DFT results

compound & space group & case & theory & remark & ω$_{max}$(Γ) [1/cm] & observed \\
\hline
NiAlSb & F-43m & - & r2SCAN meta-GGA & without LO-TO splitting & 240 & - \\
hexagonal Be$_3$N$_2$ & P6$_3$/mmc & - & r2SCAN+D4 & without LO-TO splitting & 1134 & - \\
monoclinic ordered Ge$_{0.25}$Si$_{0.75}$ & P2/m & - & Tersoff (force field) & without LO-TO splitting & 529 & Ge0.25Si0.75 (diamond-type random alloy, Fd-3m): highest zone-centre phonon = 502 cm⁻¹ (film, 300 K, Raman scattering) \\
tetragonal InRhIrTi & I$\bar{4}$m2 & -1% biaxial strain parallel to (001) & PET-OMAD-S (machine-learned potential) & without LO-TO splitting & 245 & - \\
triclinic ordered Zn$_{0.5}$Cd$_{0.5}$AlBr$_4$ & P1 & cell parameters taken from ZnCdAl$_2$Cl$_8$ & rVV10 & without LO-TO splitting & 436 & - \\
chalcopyrite CuGaS2 & I-42d & +0.75% biaxial strain in the (001) plane & GGA-PBEsol & without LO-TO splitting & 353 & unstrained CuGaS2 (chalcopyrite, I-42d): highest zone-centre phonon = 372 cm⁻¹ (Raman spectroscopy) \\
orthorhombic Mn$_2$V$_3$TaTi$_4$ & Amm2 & +2% uniaxial strain parallel to [100] & GGA-PBEsol & without LO-TO splitting & 311 & - \\
monoclinic SnCaP$_2$O$_8$ & C2/m & - & MACE-MPA-0 (machine-learned potential) & without LO-TO splitting & 1152 & - \\